DFT results

rhombohedral CdAl (R-3m, no. 166), (10-10) slab, 3.4-Å-thick slab by DFT (PBE) → calculated band gap 0.0 eV
monoclinic Ga3AlN4 (Cm, no. 8), (010) slab, 6.3-Å-thick slab by DFT (PBE) → calculated band gap 2.2 eV; vs experiment: Ga3AlN4 (alloy, P63mc): band gap = 3.95 eV (film, 106 nm, 300 K, spectroscopic ellipsometry)